DFT results

As measured, YPd2Sn (Fm-3m) at ambient pressure has a volume of 18.81 Å³/atom (diffraction). With HSE, we obtain for L21 YPd₂Sn (at p = 5 GPa) a volume of 18.5 A^3/atom.

Calculations on ordered Cd₀.₁₂₅Hg₀.₃₇₅Zn₀.₅Te (P3m1) with LDA yield a volume of 30.5 A^3/atom.

With MACE-MPA-0 (machine-learned potential), we obtain for ordered In₀.₅Ga₂.₅Te₂ (Cm) a volume of 26.8 A^3/atom.

With vdW-DF-cx, we obtain for ordered Sn₀.₅Ge₀.₅S (Cm) a volume of 22.3 A^3/atom.

With HSE, we obtain for TaRu₃Ga₂ (P4/mmm) a volume of 14.2 A^3/atom.

Calculations on MgSnTe₂ (P3m1) with SevenNet-l3i5 (machine-learned potential) yield a volume of 35.6 A^3/atom.

When unstrained ZrNi2Si2 (I4/mmm) is measured, the volume is 13.61 Å³/atom (diffraction). Calculations on ZrNi₂Si₂ (I4/mmm) (-2.25% isotropic strain within the (110) plane) with r²SCAN+rVV10 yield a volume of 13.2 A^3/atom.

When ZnV2O6 (C2) at ambient pressure is measured, the volume is 11.07 Å³/atom (diffraction). With r²SCAN+D3(BJ), we obtain for ZnV₂O₆ (Amm2) (at p = 4 GPa) a volume of 13.9 A^3/atom.

Calculations on CsKAgAs (Ama2) with GGA-PBEsol yield a volume of 32.4 A^3/atom.

With HSE, we obtain for ordered PbSe₀.₇₅Te₀.₂₅ (C2/m) a volume of 30.6 A^3/atom.

With OFR2, we obtain for SrPtBi₂ (Cmmm) a volume of 29.1 A^3/atom.

In experiments on unstrained VRh (P4/mmm), the volume is 13.58 Å³/atom (diffraction). With HSE, we obtain for VRh (Cmmm) (-0.8% uniaxial strain along [001]) a volume of 13.2 A^3/atom.

With r²SCAN-L, we obtain for CoPt₂Pd (P4/mmm) a volume of 14.5 A^3/atom.

Calculations on Nb₂V₃Al (R3̄m) (-1.2% isotropic strain within the (112̄0) plane) with HSE12s yield a volume of 14.8 A^3/atom.

With r²SCAN, we obtain for Al₆N₂P₂SbAs (P1) a volume of 17.9 A^3/atom.

With MS-PBEl, we obtain for AuNi3 (Pm-3m) a volume of 12.1 A^3/atom.